Computed values

Compound & Symmetry & System & Theory & Work function [eV] & measured \\
\hline
rock salt indium monoselenide (111) & Fm$\bar{3}$m, cubic & - & GGA-PBE & 3.84 & InSe (R3m): work function = 4.5 eV ((001) face, XPS secondary-electron cutoff) \\
Cs2Pd7Sb2 & P321 & (0001) surface & r²SCAN+rVV10 & 2.31 & - \\
LiLa2Ru & Fm-3m & (331) surface & r²SCAN+rVV10 & 2.68 & - \\
tetragonal NaHf$_{3}$Pd$_{4}$Pt (001) & P4/nmm, tetragonal & - & r²SCAN+rVV10 & 2.30 & - \\
cubic BaPdP (100) & P2$_{1}$3, cubic & - & r²SCAN & 3.13 & - \\
tetragonal Y$_{2}$Ru (100) & I4/mcm, tetragonal & - & GGA-PBE & 2.42 & - \\
BaPt2Si2 & I4/mmm & (001) surface & r²SCAN & 1.34 & - \\
cubic NiPtBe$_{2}$ (100) & Fm$\bar{3}$m, cubic & spin-unpolarized & GGA-PBE & 4.47 & - \\
orthorhombic Mg$_{2}$Au (110) & Pnma, orthorhombic & - & r²SCAN & 3.72 & - \\
hexagonal LaNiIn (10$\bar{1}$0) & P$\bar{6}$2m, hexagonal & spin-unpolarized & r²SCAN & 2.76 & - \\
LaIrGaSnSi & P4/nmm & (100) surface & r²SCAN & 4.05 & - \\
Ba5LaBi3 & Fmmm & (011) surface & GGA-PBE & 2.19 & - \\
hexagonal SrTh$_{2}$Au$_{2}$Si$_{4}$ (0001) & P$\bar{6}$m2, hexagonal & - & GGA-PBE & 1.94 & - \\
orthorhombic BaSrPt$_{2}$ (001) & Pmmn, orthorhombic & - & r²SCAN+rVV10 & 2.05 & - \\
C15b LaMgNi$_{4}$ (100) & - & - & r²SCAN+rVV10 & 3.85 & - \\
orthorhombic Th$_{2}$Ru$_{2}$Al (011) & Immm, orthorhombic & - & r²SCAN & 2.98 & - \\
rhombohedral Sc$_{2}$Hf$_{9}$N$_{12}$ (0001) & R$\bar{3}$m, rhombohedral & - & r²SCAN & 6.41 & - \\
orthorhombic NbPSe (011) & Immm, orthorhombic & - & r²SCAN+rVV10 & 5.35 & - \\
tetragonal Pd$_{6}$P (101) & I4/mmm, tetragonal & - & r²SCAN & 4.61 & - \\
hexagonal BaCuSi (10$\bar{1}$2) & P6$_{3}$/mmc, hexagonal & - & GGA-PBE & 2.98 & - \\
rhombohedral PtTe (0001) & R$\bar{3}$m, rhombohedral & - & r²SCAN+rVV10 & 4.77 & - \\
tetragonal ThScGe (001) & I4/mmm, tetragonal & - & r²SCAN & 2.82 & - \\
tetragonal CaNi$_{2}$Si$_{2}$ (103) & I4/mmm, tetragonal & spin-unpolarized & r²SCAN & 3.84 & - \\
hexagonal BaPt (10$\bar{1}$0) & P6$_{3}$/mmc, hexagonal & - & r²SCAN & 1.79 & - \\
Cu3Au-type Pt$_{3}$Pb (111) & - & - & GGA-PBE & 4.71 & - \\
B2 PdBe (101) & Pm$\bar{3}$m, cubic & - & GGA-PBE & 5.03 & - \\
cubic Sc$_{3}$BBi (110) & Pm$\bar{3}$m, cubic & - & r²SCAN+rVV10 & 2.78 & - \\
cubic LaCu (110) & Pm$\bar{3}$m, cubic & - & r²SCAN & 2.73 & - \\
rhombohedral Lu$_{2}$AsTe (10$\bar{1}$4) & R$\bar{3}$m, rhombohedral & - & GGA-PBE & 3.18 & - \\
NiAs-type IrTe (11$\bar{2}$0) & - & - & GGA-PBE & 4.36 & - \\
LaRu4B4 & P42/n & (110) surface, another cut & GGA-PBE & 3.19 & - \\
tetragonal AcRuGe (001) & P4/nmm, tetragonal & - & r²SCAN & 2.22 & - \\